Calculated properties

When MnLiSe2 (space group P-31m) is calculated with r2SCAN, the bulk modulus K is 61 GPa.
When Cr2Se3 (space group C2/c) is calculated with r²SCAN+rVV10, the atomic volume is 20 Å3/atom. In experiments on Cr2Se3 (R-3), the volume is 19.49 Å³/atom (diffraction).
When NbCrMnGaC2 (space group P-6m2) is calculated with r2SCAN, the frequency of the softest optical mode at the Brillouin-zone center is 61 cm^-1 and the maximum zone-center phonon frequency without the nonanalytic correction is 639 cm^-1.
When MoVScO7 (space group P-1) is calculated with r²SCAN+rVV10, the atomic volume is 15 Å3/atom.
When Mg5P2Te2 (space group R-3m) is calculated with r²SCAN+rVV10, the ρ is 3.64 g/cc, the decomposition energy (negative if stable) is 32 meV/atom and the E_coh is 3.23 eV atom⁻¹.
When Hf2SiN4 (space group Fddd) is calculated with r2SCAN, the E_f is -1.6 eV atom⁻¹.
We ran r2SCAN on PtFeMn2 (space group P4/mmm) (remark: the magnetic order is undecided) and found that its net magnetic moment μ is 0.5 μ_B/atom.
We ran AFQMC on cohesion (against r²SCAN+rVV10) on AgSbTeSe (space group P3m1) and found that its cohesive energy correction ΔE_coh from AFQMC is -0.12 eV atom⁻¹.
When ScRu3Au (space group Pbcm) is calculated with r2SCAN, the atomic volume is 16 Å3/atom.
We ran r2SCAN on VEuNd2Se6 (space group P-3m1) and found that its ρ is 6.07 g/cc, its decomposition energy (negative if stable) is 217 meV/atom and its density of states at the Fermi level is 0.40 per eV per atom.
When Ru2Mg3 (space group P4132) is calculated with r2SCAN, the ρ is 5.54 g/cc, the E_coh is 3.68 eV atom⁻¹ and the density of states at the Fermi level is 0.365 per eV per atom.
When AgBaTe2 (space group C2/c) is calculated with r2SCAN, the ρ is 6.42 g/cc and the E_coh is 3.46 eV atom⁻¹.
We ran rev-vdW-DF2 on NO2 (nitrogen dioxide) (space group P21/m) and found that its E_f is -0.2 eV atom⁻¹.
We ran r²SCAN+U on VCrO5 (space group P4/n) and found that its bulk modulus K is 37 GPa.
When ordered BaZr0.75Ti0.25B2O6 (space group R-3c) is calculated with r²SCAN+rVV10, the bulk modulus K is 103 GPa.
When GaCl2F (space group Immm) is calculated with r²SCAN+rVV10, the calculated band gap is 4.2 eV.
When MoSc3N5 (space group C2/m) is calculated with r2SCAN, the ρ is 4.87 g/cc, the decomposition energy (negative if stable) is 74 meV/atom, the E_coh is 6.16 eV atom⁻¹ and the density of states at the Fermi level is 0.16 per eV per atom.
When Sn2MoNb (space group C2/m) is calculated with r2SCAN, the E_f is 0.0 eV atom⁻¹.
When Yb3Zn3Bi4 (space group I-43d) is calculated with r2SCAN, the bulk modulus K is 47 GPa.
We ran r²SCAN+rVV10 on TiCuSbS4 (space group C2/m) and found that its E_f is -0.7 eV atom⁻¹.
When AlIn4Fe6MnO18 (space group P1) is calculated with r²SCAN+U+rVV10, the net magnetic moment μ is 0.0 μ_B/atom.
When RhCo2 (space group Fd-3m) is calculated with r2SCAN, the atomic volume is 12 Å3/atom.
We ran r2SCAN on TaO2 (tantalum dioxide) (space group P21/c) (nonmagnetic calculation) and found that its calculated E_g (direct) is 0.70 eV. In the lab, TaO2 (P42/mnm) shows a band gap of 0.3 eV (film, spectroscopic ellipsometry).
We ran PBEsol+DMFT at 600 K with a fixed double counting on LuScCr4Si4 (space group P4/mmm) (double counting: fixed, bands: pbesol, kelvin: 600) and found that its relative DMFT spectral weight of the magnetic ions at the poorer gap edge (taken as 0 for no gap or a gap set by a wide band) is 0.00 %.
When AlMn2C (space group P63/mmc) (double counting: fixed, bands: r2scan, kelvin: 600) is calculated with r²SCAN+DMFT at 600 K with a fixed double counting, paramagnetic, the paramagnetic DMFT band gap is 0.0 eV, the largest long-time local moment (z component, paramagnetic DMFT) is 1.23 μB and the maximum DMFT instantaneous local moment √⟨m_z²⟩ is 2.24 μB.
When CuLaSrN2 (space group Cmce) is calculated with r2SCAN, the E_f is -1.0 eV atom⁻¹.
When VSr3O5 (space group I-42d) is calculated with r²SCAN+U (remark: the magnetic order is undecided), the net magnetic moment μ is 0.1 μ_B/atom.
We ran PET-OMat, harmonic, on a structure that the potential relaxed and DFT didn't on TiSrO (space group P2/c) and found that its lowest zone-center optical phonon frequency (MLIP, imaginary shown as negative) is -6 cm^-1, its MLIP highest zone-center phonon frequency without the non-analytical correction is 466 cm^-1, its MLIP-predicted frequency of the softest cell-doubling mode (negative for an unstable mode) is -9 cm^-1 and its highest phonon frequency from a machine-learned interatomic potential is 466 cm^-1.
When Cr(SO4)F (space group C2/c) is calculated with r²SCAN+U, the net magnetic moment μ is 0.0 μ_B/atom.
When the (213) surface plane of AlMn2Ge (space group I4/mmm) is calculated with r2SCAN, the work function Φ is 4.4 eV.
When VTiLiO4 (space group Cmcm) is calculated with r2SCAN, the maximum local magnetic moment is 1.47 μB, the magnetization is 0.00 T and the energy gain of the FM state over the most stable alternative spin configuration is -40 meV per magnetic atom.
We ran r²SCAN+rVV10 on Zn7Cd5Ru12Sc24 (space group P4mm) and found that its ρ is 6.43 g/cc, its decomposition energy (negative if stable) is 25 meV/atom, its E_coh is 4.69 eV atom⁻¹ and its density of states at the Fermi level is 0.54 per eV per atom.